Simulation summary

[SCAN] SnMnCu2 (Cmcm, no. 63), biaxially strained by -2.25% in the (100) plane: calculated band gap = 0.00 eV
[PBEsol+D3] Al5GaN6 (P31m, no. 157): mean electron effective mass = 0.30 m_e
[r2SCAN] Hf2ZrSiO8 (Pm, no. 6): formation energy = -3.49 eV/atom
[HSE06@PBE] 4H-SiC (P63mc), +0.8% biaxial strain in the (0001) plane: calculated smallest direct gap = 4.421 eV; vs lab value: unstrained SiC (3C, F-43m): smallest direct gap = 6.0 eV (298 K)
[MACE-MPA-0+D3(BJ) (machine-learned potential)] ordered AlTe0.25Se0.5S0.25 (P3m1, no. 156): lowest optical phonon at the zone centre (negative if imaginary) = 20.68 cm⁻¹
[PBE] BiSnCuPd (Pmm2, no. 25): lowest optical phonon at the zone centre (negative if imaginary) = 35.38 cm⁻¹
[MEAM (force field)] fluorite-type Al2Pt, biaxially strained by +1% in the (001) plane: volume = 17.5 Å³/atom; vs lab value: unstrained Al2Pt (Fm-3m): volume = 17.20 Å³/atom (diffraction)
[PET-OMat-S (machine-learned potential)] ordered Si2.5Ge0.5C2 (R3m, no. 160), at a pressure of 8 GPa: volume = 11.8 Å³/atom
[r2SCAN] MoTi3N2 (Pc, no. 7) (remark: doubtful: it includes the strain energy of another functional's geometry): formation energy = -1.21 eV/atom
[PBE+U] V2CrCa2O9 (P21, no. 4): volume = 13.3 Å³/atom
[PBEsol] TiCaAsBr (Pmm2, no. 25), constrained to the CaTiAsI lattice: mean distance to the nearest neighbour = 2.653 Å, mean distance from the Br site to its 4 nearest neighbours = 2.840 Å
[SCAN] NiAs-type MnTe, biaxially strained by +0.8% in the (0001) plane: net magnetic moment = 0.00 μB/atom
[PBE+D3(BJ)] ordered Hg0.5Zn0.5S (P3m1, no. 156): mean electron effective mass = 0.08 m_e
[GFN1-xTB (tight binding)] ordered Si0.5Ge0.5 (Cm, no. 8), biaxially strained by -0.8% in the (001) plane: energy relative to the unstrained cell = 1.502 meV/atom, mean in-plane stress, positive in tension = -1.314 GPa
[PBE] AlGaInP3 (Cm, no. 8), uniaxial strain ∥ [010]: -4.5% (remark: doubtful): mean electronic relative permittivity = 9.899, long-wavelength refractive index (mean over directions) = 3.146
[PBEsol] Al2In (I4/mmm, no. 139), at a pressure of 8 GPa (remark: without LO-TO splitting): highest zone-center phonon frequency = 318 cm-1
[PBEsol] RhMnB2P2 (Pm, no. 6): volume = 11.0 Å³/atom
[HSE06@PBE] beta-Si3N4 (P63/m), +2% biaxial strain in the (10-10) plane: calculated smallest direct gap = 5.736 eV; vs lab value: unstrained Si3N4 (Fd-3m): band gap = 5.05 eV
[PBE] TaTiSi2 (P-6m2, no. 187), biaxially strained by -3.6% in the (010) plane: density of states within about 0.2 eV of the Fermi level = 0.576 states/eV per atom, mean Fermi velocity = 5.077 10⁵ m/s
[PBEsol] GeSi2N4 (Pm), +0.8% uniaxial strain along [001]: calculated smallest direct gap = 3.731 eV
[PBEsol] NiPtCoFe (P4mm, no. 99): net magnetic moment = 1.41 μB/atom; vs lab value: Fe0.25Co0.25Ni0.25Pt0.25 (alloy, Fm-3m): saturation moment per atom = 1.464 μB (magnetization isotherm at 50 K)
[PBEsol] WSiAs (P4/nmm): volume = 15.2 Å³/atom
[PBEsol] SnNi3PtSi (P3m1, no. 156): density of states within about 0.4 eV of the Fermi level = 0.526 states/eV per atom
[PBEsol] Nb2SrLi2O7 (I4/mmm, no. 139), biaxially strained by +3% in the (001) plane: lattice constant a = 4.066 Å, lattice constant c = 17.31 Å, density = 4.635 g/cm³, mean distance to the nearest neighbour = 2.044 Å, shortest distance from Sr to its first shell of neighbours = 2.767 Å, longest distance from Sr to its first shell of neighbours = 2.875 Å; vs lab value: unstrained Nb2SrLi2O7 (I4/mmm): a = 3.958, c = 18.011 Å (diffraction)